formula; symmetry; system; lab value; method; remark; result
Hf4Fe3Co; Pmmm; -; -; PET-OMat-S (machine-learned potential); -; "G_H 69.89 GPa; modulus of elasticity (Hill average) 183.2 GPa; isotropic Poisson ratio (VRH) 0.311; longitudinal sound velocity v_l (polycrystalline) 4.490 km s⁻¹; polycrystalline shear wave velocity 2.353 km s⁻¹; Debye temperature from elastic wave velocities 314.5 K"
Pb2Cd2SSe3; Cm; at 4.5 GPa; -; hybrid DFT (HSE06); -; computed VBM–CBM gap 0.94 eV
Rb2TeAt6; I4/m; -; -; DFT-PBEsol; doubtful; reciprocal of the direction-averaged inverse hole effective mass 0.740 mₑ
Ti2S2TeSe; Pmc21; cell parameters taken from Sn2S2TeSe; -; r2SCAN+D3(BJ); -; "average nearest-neighbor distance ⟨d_NN⟩ 2.492 Å; mean distance between the titanium site and the 6 closest atoms 2.615 Å"
CuZn2AlTe4; Aem2; -; -; hybrid DFT (HSE06); -; E_form -0.55 eV/atom
HfFe2Al; Fm-3m; -; -; hybrid DFT (HSE06); -; total magnetic moment per atom 0.24 μB per atom
CClN; Pmmn; at 1.5 GPa; CClN (Pmmn) at ambient pressure: volume 21.63 Å³/atom (diffraction); optB88-vdW; -; average volume per atom 17.2 Å3/atom
InFeI3; C2/m; -; -; PBEsol+DMFT; -; "largest persistent d-electron local moment in the paramagnet 3.832 Bohr magnetons; maximum instantaneous local moment of a d shell 3.860 Bohr magnetons"
PdSn3; Cmce; -; -; DFT (r2SCAN); -; density of states within about 0.4 eV of the Fermi energy 0.352 states/eV per atom
β-oxygen (O); -; ε_biax = +2% in the (0001) plane; -; r2SCAN+D3(BJ); -; total magnetic moment per atom 1.00 μB per atom
CdHgZn2S4; Fmm2; -; -; PBE0-1/3; doubtful: it includes the strain energy of another functional's geometry; relative energy vs. I-4 ordering 10.11 meV/atom
La4FeCuCo2Ge8; Cm; -; -; optB88-vdW; -; density of states within about 0.4 eV of the Fermi energy 0.593 states/eV per atom